DFT results

[r2SCAN+rVV10] K2BH4 (No. 156): volume = 21 Å³/atom
[r2SCAN] Ca2ScSbO6 (No. 146): static dielectric constant = 20
[r2SCAN+rVV10] BaCa2Cl6 (No. 162): theoretical band gap = 6.2 eV
[r2SCAN] NaPd3H2 (No. 65): formation energy = 0.0 eV/atom
[r2SCAN+rVV10] BaSrTa2O7 (No. 71): net magnetic moment = 0.0 μB/atom
[Boltzmann transport at a constant relaxation time (r2SCAN's bands fitted to HSE06's, with spin-orbit coupling)] KNbN2 (No. 166), temperature: 600, bands: hse06, doping: 21: Seebeck coefficient with 10²¹ electrons per cm³ at 600 K from the bands alone = -87 μV/K, conductivity mass with 10²¹ electrons per cm³ at 600 K = 0.74 mₑ, complexity factor with 10²¹ electrons per cm³ at 600 K = 3.0, peak power factor with electrons at 600 K for 10 fs = 30.5 μW/(cm K²), peak power factor with electrons at 600 K for 10 fs along the best axis = 34.8 μW/(cm K²), ratio of the best axis's peak power factor with electrons at 600 K to the worst axis's at that doping = 1.6
[r2SCAN+rVV10] chalcopyrite ZnGeAs2 (I-42d): hole mass in the heaviest direction = 0.32 mₑ, holes' distance to the next band at their edge = 0.09 eV, electrons' least distance to the next band, among the states near their edge = 0.65 eV, holes' least distance to the next band, among the states near their edge = 0.02 eV, distance from the electrons' edge to the other spin's = 0.00 eV, distance from the holes' edge to the other spin's = 0.00 eV; vs expt.: hole mass = 0.4 m_e (chalcopyrite)
[r2SCAN] CsCuSnS3 (No. 17): density = 4.47 g/cm³, energy above competing phases = 68 meV/atom, cohesive energy = 3.51 eV/atom
[r2SCAN+D4] chalcopyrite zinc silicon arsenide: formation energy = -0.3 eV/atom; vs expt.: formation enthalpy = -92.9 kJ/mol, or -0.241 eV/atom
[r2SCAN with independent particles and r2SCAN's gap, at long wavelengths] Na4SbH (No. 36): long-wave birefringence by independent particles = 0.058, long-wave refractive index by independent particles = 2.56
[Slack's formula on r2SCAN+rVV10's elastic constants] Bi2AuGeSe5 (No. 10): lattice thermal conductivity at 300 K by Slack's formula = 1.2 W/(m K)
[r2SCAN+rVV10] lithium metaborate (No. 5): theoretical least direct gap = 7.67 eV; vs expt.: LiBO2 (P21/c): optical gap = 7.56 eV (vacuum-UV transmission cutoff)
[r2SCAN] silver tricyanomethanide (No. 46): electronic permittivity = 3.23, lowest optical vibration at Γ = 34 cm⁻¹, highest vibration at Γ, with the longitudinal shift = 2299 cm⁻¹
[r2SCAN] YAgBi2 (No. 129): volume = 26 Å³/atom
[HSE06] SrBi2Po4 (No. 166): theoretical least direct gap = 0.43 eV
[r2SCAN] CsCo2As2 (No. 139): resistivity at 300 K of a square wire 8 nm wide in r2SCAN = 28.8 μΩ cm
[r2SCAN] ScPtP (No. 62): volume = 16 Å³/atom
[r2SCAN] LiHf2N3 (Cmcm): mean electron effective mass = 0.40 m_e
[r2SCAN+rVV10] YAc3Nb4O16 (P-4): volume = 14 Å³/atom
[r2SCAN+rVV10] B4N4H3F3 (R3): density = 2.13 g/cm³, energy above competing phases = 127 meV/atom, cohesive energy = 5.41 eV/atom
[r2SCAN] Ca3Pt (No. 62): density = 4.31 g/cm³, energy above competing phases = 5 meV/atom, cohesive energy = 3.62 eV/atom, states at Fermi level = 0.56 per eV per atom
[r2SCAN] LiRu2Sn (Fm-3m): largest atomic moment = 0.68 μB, magnetisation = 0.28 T, size of the spin polarisation at Fermi level = 65 %, lead of parallel spins over the best other order = 8.8 meV per magnetic atom
[r2SCAN] LiScAs (No. 62): volume = 17 Å³/atom
[r2SCAN+rVV10] Rb5Ba2O (I-4m2): theoretical band gap = 0.0 eV